TaWN2 (Pmm2) (biaxial ε_∥ = +0.75%, (001) plane) was studied in PBEsol, where its density of states N(E) averaged over approximately E_F ± 0.4 eV equals 0.389 states/eV per atom. Within PBEsol, rutile tin(IV) oxide (P42/mnm) (biaxial ε_∥ = +1.2%, (001) plane) is found to have a frequency of the lowest Γ-point optical mode (negative values denote imaginary frequencies) of 113.9 cm-1. magnesium tin nitride (MgSnN2) (R3m) (biaxial ε_∥ = +1%, (11-20) plane) was studied in LDA, where its mean atomic volume equals 14.2 Å³ per atom. IrPdSi2 (Pmn21) was studied in WC (remark: doubtful: it includes the strain energy of another functional's geometry), where its heat of formation equals -0.68 eV atom⁻¹. tetragonal zirconium(IV) oxide was studied in WC, where its Hill-averaged shear modulus G_H equals 89.59 GPa, its isotropic Young's modulus in the Voigt–Reuss–Hill (VRH) scheme equals 234.7 GPa, its single-crystal elastic constant C11 equals 391.5 GPa, its single-crystal elastic constant C12 equals 228.5 GPa and its single-crystal elastic constant C13 equals 79.15 GPa. Experimentally, ZrO2 (P42/nmc) has a Young's modulus of 200 GPa (TZP ceramic). Experimentally, ZrO2 (monoclinic, P21/c) has a shear modulus of 96 GPa (polycrystal, 298 K). LuCu2Tl (Fm-3m) was studied in vdW-DF-cx, where its mean atomic volume equals 17.3 Å³ per atom. Within r²SCAN+rVV10, a free-standing 2D crystal of GeBi2SeTe3 (remark: doubtful) is found to have an ionisation energy of 4.89 eV. Mg3Zn5O8 (Cm) (-1% uniaxial strain along [100]) was studied in WC, where its computed E_gap equals 1.44 eV. Within PET-OMAD-S+D3(BJ) (machine-learned potential), a free-standing 2D crystal of gallium monosulfide (GaS) (uniaxial strain of -1.5% in the sheet plane, transverse to the shortest primitive vector) is found to have a total energy per atom referenced to zero strain of 1.644 meV per atom and a uniaxial membrane stress (negative in compression) of -1.267 N/m. Within MACE-MPA-0 (machine-learned potential), EuPbTi2O6 (P4/mmm) is found to have a single-crystal elastic constant C44 of 97.21 GPa. Within PBEsol, a sheet of MoTe2 (+3.6% biaxial strain in its plane) is found to have an ionisation energy of 5.10 eV. yttrium orthoscandate (YScO3) (Imma) was studied in r2SCAN, where its heat of formation equals -3.83 eV atom⁻¹. ZrTiO4 (Cm) (+2.4% biaxial strain in the (010) plane, other dimensions held) was studied in PET-MAD-S 1.6 (machine-learned potential), where its total energy per atom referenced to zero strain equals 17.17 meV per atom and its mean in-plane stress σ_∥ (positive = tensile) equals 8.033 GPa. Rb5Ag3 (P3m1) was studied in PET-OMat-S (machine-learned potential) (remark: without LO-TO splitting), where its highest-frequency Γ mode without LO–TO splitting equals 108 cm-1. Within PBE, α-Zn3P2 (P42/nmc) (-1% uniaxial strain along [110]) (remark: doubtful: the gap is so narrow that the bands may be inverted) is found to have a m_e* of 0.15 m₀. HfTi2N3 (P-3m1) was studied in PET-MAD-S 1.6 (machine-learned potential), where its mean atomic volume equals 10.3 Å³ per atom. Within LDA, PbAs2S4 (Pnma) (under an applied pressure of 2 GPa) is found to have a m_e* of 0.24 m₀. In2Ga3AlP6 (Cm) was studied in r2SCAN, where its minimum first-shell distance around Al equals 2.392 Å and its first-shell Al bond distance (max.) equals 2.730 Å. Pb2SnNb3O9 (P4/mmm) was studied in MACE-MPA-0 (machine-learned potential), where its heat of formation equals -2.04 eV atom⁻¹. Within MACE-MPA-0 (machine-learned potential), Zr3N2O3 (Cmc21) (biaxial ε_∥ = +1.5%, (001) plane) is found to have a total energy per atom referenced to zero strain of 6.335 meV per atom and a mean in-plane stress σ_∥ (positive = tensile) of 4.486 GPa. Al3GaO6 (Cm) (biaxial ε_∥ = +3%, (010) plane) was studied in LDA, where its computed E_g^dir equals 3.366 eV. Experiment gives Al3GaO6 (alloy, R-3c) a band gap of 7.88 eV (film, XPS energy-loss onset). Ti2Mo2CN3 (P3m1) was studied in PET-OMat-S (machine-learned potential), where its mean atomic volume equals 10.1 Å³ per atom. Au2AgSn (Fm-3m) was studied in SevenNet-0 (machine-learned potential), where its mean atomic volume equals 19.9 Å³ per atom. 4H-germanium (P63/mmc) was studied in PBEsol, where its mean atomic volume equals 23.0 Å³ per atom. Experiment gives Ge (Fd-3m) a volume of 22.63 Å³/atom (diffraction).